First-principles data

NiAs-type CrSb (P63/mmc) was studied in DFT-r2SCAN, where its electronic density of states near the Fermi level (within about 0.2 eV) equals 0.470 states/eV per atom, its mean magnitude of the group velocity on the Fermi surface equals 4.491 10⁵ m/s, its spin polarization around the Fermi energy equals 74.88 % and its largest local spin magnetic moment μ_spin equals 3.378 μB. Experimentally, it has an ordered moment of 2.7 μB (B8_1 (NiAs type), for Cr, given as 2S, below Neel point, neutron diffraction). half-Heusler BiNiSc was studied in GW (G0W0@PBE), where its computed VBM–CBM gap equals 0.50 eV. Br5ClRb6 (C2/m, no. 12) (under biaxial strain of -0.5% in the (100) plane) was studied in DFT-r2SCAN, where its largest Rb–ligand distance in the first coordination shell equals 4.159 angstrom and its perpendicular strain ε⊥ along the (100) normal equals 0.317 %. LaRu3Si2 (P6/mmm, no. 191) was studied in DFT-r2SCAN (remark: doubtful: it relaxed to a cell whose proportions differ from the given one's by over 8%), where its lowest zone-center optical phonon frequency (negative if imaginary) equals 63.58 cm^-1. anhydrite (CaSO4) (Cmcm) (-0.5% biaxial strain in the (100) plane) was studied in optB88-vdW, where its hole effective mass (harmonic mean over directions) equals 3.211 m0, its elastic strain energy equals 0.368 meV atom⁻¹ and its avg. in-plane stress (+ = tension) equals -0.941 GPa. O3PbSi (Pm-3m, no. 221) (under biaxial strain of -0.8% in the (111) plane) was studied in PET-OMat-S (machine-learned potential), where its V/N equals 10.4 Å³/atom. In the lab, unstrained O3PbSi (P2/c) shows a volume of 14.79 Å³/atom (diffraction). Within DFT-r2SCAN, BAlSb2 (R3m) (+0.5% biaxial strain in the (0001) plane) is found to have a V/N of 23.9 Å³/atom. Within DFT-PBE, CN3Zr6 (R3, no. 146) (under biaxial strain of -4.5% in the (0001) plane) is found to have a V/N of 13.9 Å³/atom.